First-principles data

Au4FBr3 in Cmm2, Zn substituting for Au (next to 2 Br), 1 in 16; HSE06+D3(BJ); calculated widest band gap in the vicinity of the Fermi level 1.467 eV; calculated ε(lowest unoccupied) − ε(highest occupied) 0.000 eV
Ga3AlSiO8 in Cm, sulfur at the oxygen position (site 2 of 8), 1 out of 16; PBE0; calculated widest band gap in the vicinity of the Fermi level 4.679 eV; calculated ε(lowest unoccupied) − ε(highest occupied) 4.679 eV
Tl3ClBr2 in C2/m, sulfur at the chlorine position, 1 out of 5; DFT (PBEsol); calculated widest band gap in the vicinity of the Fermi level 1.555 eV; calculated ε(lowest unoccupied) − ε(highest occupied) 0.000 eV
Cu3NbS2Te2 in Cmm2, oxygen at the sulfur position, 1 out of 8; DFT (r2SCAN); calculated widest band gap in the vicinity of the Fermi level 1.182 eV; calculated ε(lowest unoccupied) − ε(highest occupied) 1.182 eV
HfZrSn2S8 in I-4m2, neutral Sn vacancy (site 1 of 2), 24-atom cell; vdW-DF3-opt2; calculated widest band gap in the vicinity of the Fermi level 0.421 eV; calculated ε(lowest unoccupied) − ε(highest occupied) 0.421 eV
In2Ga5P2As5 in Cm, neutral antisite indium on the arsenic sublattice (site 1 of 5), cell size N_atoms = 42; hybrid DFT (HSE06); calculated widest band gap in the vicinity of the Fermi level 0.644 eV; calculated ε(lowest unoccupied) − ε(highest occupied) 0.000 eV
magnesium zinc oxide Mg2ZnO3 in P-3m1; DFT (LDA); calculated widest band gap in the vicinity of the Fermi level 3.130 eV; calculated ε(lowest unoccupied) − ε(highest occupied) 3.130 eV
Mg2Zn5Te7 in Imm2, neutral Zn vacancy (site 2 of 3), 28-atom cell; DSH (remark: doubtful: the moment doesn't fit the electron count, so bands are partly filled on this k-mesh); calculated widest band gap in the vicinity of the Fermi level 2.011 eV; calculated ε(lowest unoccupied) − ε(highest occupied) 0.000 eV; net magnetic moment of the simulation cell (spin only) 1.5 Bohr magnetons; largest on-site spin moment 0.279 Bohr magnetons
mercury gallium aluminum telluride HgGaAlTe4 in I-4, silicon at the aluminum position, 1 out of 5; AM05; calculated widest band gap in the vicinity of the Fermi level 0.871 eV; calculated ε(lowest unoccupied) − ε(highest occupied) 0.000 eV
CuAu-ordered copper indium disulfide in P-4m2, gold at the indium position, 1 out of 8; B1WC; calculated widest band gap in the vicinity of the Fermi level 0.569 eV; calculated ε(lowest unoccupied) − ε(highest occupied) 0.000 eV; vs measured: undoped CuInS2 (phase not stated): band gap = 1.45 eV (photocathode material)
LiScAs2O7 in C2, neutral H interstitial, 33-atom cell; ωB97X (remark: doubtful); calculated widest band gap in the vicinity of the Fermi level 6.843 eV
AlICl6 in P21, bromine at the chlorine position (site 6 of 6), 1 out of 24; HSE06+D3(BJ); calculated widest band gap in the vicinity of the Fermi level 3.316 eV; calculated ε(lowest unoccupied) − ε(highest occupied) 3.316 eV
KBiSeTe in R3m, antimony at the selenium position, 1 out of 7; hybrid DFT (HSE06); calculated widest band gap in the vicinity of the Fermi level 1.131 eV; calculated ε(lowest unoccupied) − ε(highest occupied) 0.000 eV; net magnetic moment of the simulation cell (spin only) 1 Bohr magnetons; largest on-site spin moment 0.311 Bohr magnetons
tin nickel fluoride Sn2NiF6, freestanding sheet; HSE12; calculated widest band gap in the vicinity of the Fermi level 5.544 eV; calculated ε(lowest unoccupied) − ε(highest occupied) 5.544 eV; largest on-site spin moment 1.808 Bohr magnetons
skippenite (Bi2Se2Te), scandium at the bismuth position, 1 out of 14; DD-r²SCANH; calculated widest band gap in the vicinity of the Fermi level 1.464 eV; calculated ε(lowest unoccupied) − ε(highest occupied) 1.464 eV; vs measured: undoped Bi2Se2Te (alloy, R-3m): band gap = 0.25 eV (ARPES at 10-80 K)
Zr2Ge3SiN8 in Imm2; DFT (r2SCAN); calculated widest band gap in the vicinity of the Fermi level 0.517 eV; calculated ε(lowest unoccupied) − ε(highest occupied) 0.517 eV
SrSnP2O8 in C2/m, silicon at the phosphorus position, 1 out of 6; HISS (remark: doubtful); calculated widest band gap in the vicinity of the Fermi level 3.572 eV; vs measured: undoped SrSnP2O8 (phase not stated): optical gap = 3.76 eV (UV absorption edge, UV-Vis absorption)
CdZnSeTe in Pmn21, gallium at the zinc position, x_Ga = 25%; hybrid DFT (HSE06); calculated widest band gap in the vicinity of the Fermi level 0.590 eV; calculated ε(lowest unoccupied) − ε(highest occupied) 0.000 eV
gallium aluminum arsenide Ga3AlAs4 in P21, neutral antisite gallium on the arsenic sublattice (site 4 of 4), cell size N_atoms = 64; HSEsol; calculated widest band gap in the vicinity of the Fermi level 0.266 eV; calculated ε(lowest unoccupied) − ε(highest occupied) 0.266 eV; vs measured: Ga0.75Al0.25As (alloy, F-43m): band gap = 1.81 eV (film, 300 K, direct, reflectivity)
β-magnesium molybdate in C2/m, tellurium at the molybdenum position (site 1 of 2), 1 out of 4; DSH; calculated widest band gap in the vicinity of the Fermi level 6.710 eV; calculated ε(lowest unoccupied) − ε(highest occupied) 6.710 eV; vs measured: MgMoO4 (C2/m): optical gap = 4.97 eV (the energy at which the edge's Urbach tails converge, from 100 to 500 K, by optical absorption, on a single crystal)
BiSeO3Cl in P212121, neutral O interstitial, 24-atom cell; hybrid DFT (HSE06); calculated widest band gap in the vicinity of the Fermi level 4.381 eV; calculated ε(lowest unoccupied) − ε(highest occupied) 4.381 eV
WMo3SSe7 in P3m1, neutral Se interstitial, 36-atom cell; DD-r²SCANH; calculated widest band gap in the vicinity of the Fermi level 0.679 eV; calculated ε(lowest unoccupied) − ε(highest occupied) 0.679 eV
ilmenite-type zinc metatitanate, selenium at the zinc position, 1 out of 8; PBEsol+U; calculated widest band gap in the vicinity of the Fermi level 1.653 eV; calculated ε(lowest unoccupied) − ε(highest occupied) 1.468 eV; vs measured: undoped ZnTiO3 (R-3): band gap = 3.06 eV
BaSnF6 (barium hexafluorostannate) in Fm-3m, neutral vacant barium site, cell size N_atoms = 32; MS-B86bl; calculated widest band gap in the vicinity of the Fermi level 6.338 eV; calculated ε(lowest unoccupied) − ε(highest occupied) 0.000 eV
CsH6AsC2Se2 in C2/c; hybrid DFT (HSE06); calculated widest band gap in the vicinity of the Fermi level 3.458 eV; calculated ε(lowest unoccupied) − ε(highest occupied) 3.458 eV
Zn6S5Te in R3, Cl substituting for S (site 3 of 3), 1 in 20; hybrid DFT (HSE06); calculated widest band gap in the vicinity of the Fermi level 2.681 eV; calculated ε(lowest unoccupied) − ε(highest occupied) 0.000 eV
barium magnesium bismuth hydride BaMgBiH in P3m1, neutral vacant hydrogen site, cell size N_atoms = 32; GW (G0W0@HSE06); calculated widest band gap in the vicinity of the Fermi level 0.959 eV; calculated ε(lowest unoccupied) − ε(highest occupied) 0.762 eV
Ba2CdPoO6 in Fm-3m; HLE17; calculated widest band gap in the vicinity of the Fermi level 2.424 eV; calculated ε(lowest unoccupied) − ε(highest occupied) 0.180 eV
silver gallium aluminum selenide Ag2GaAlSe4 in I-4; DFT (LDA); calculated widest band gap in the vicinity of the Fermi level 0.602 eV; calculated ε(lowest unoccupied) − ε(highest occupied) 0.602 eV
EuHBr in P4/nmm, Na substituting for Eu, 12.5% Na; DFT (PBEsol); calculated widest band gap in the vicinity of the Fermi level 0.667 eV; calculated ε(lowest unoccupied) − ε(highest occupied) 0.000 eV
magnesium mercury zinc sulfide MgHg2Zn2S5 in R3m, neutral vacant sulfur site (site 1 of 5), cell size N_atoms = 30; hybrid DFT (HSE06); calculated widest band gap in the vicinity of the Fermi level 1.205 eV; calculated ε(lowest unoccupied) − ε(highest occupied) 1.205 eV
Ga3Al4PAs6 in Cm, neutral vacant gallium site (next to 4 As), cell size N_atoms = 28; r²SCAN+D4; calculated widest band gap in the vicinity of the Fermi level 1.476 eV; calculated ε(lowest unoccupied) − ε(highest occupied) 0.000 eV